Simulation summary

HSE06 predicts that ZrMnPd6 (space group P4/mmm) has a volume of 15.6 Å3/atom.
MACE-MPA-0 (machine-learned potential) predicts that rocksalt plutonium antimonide has a volume of 31.0 Å3/atom. Experimentally, it has a volume of 30.39 Å³/atom (diffraction).
r2SCAN+rVV10 predicts that SnGeSSe (space group P2_1/m) ((001) plane strained biaxially by +1%) has a volume of 24.6 Å3/atom.
CHGNet 0.3.0 (machine-learned potential) gives Cr3Mo3Si2 (space group R-3) (+1% uniaxial strain along [1-100]) a volume of 13.4 Å3/atom.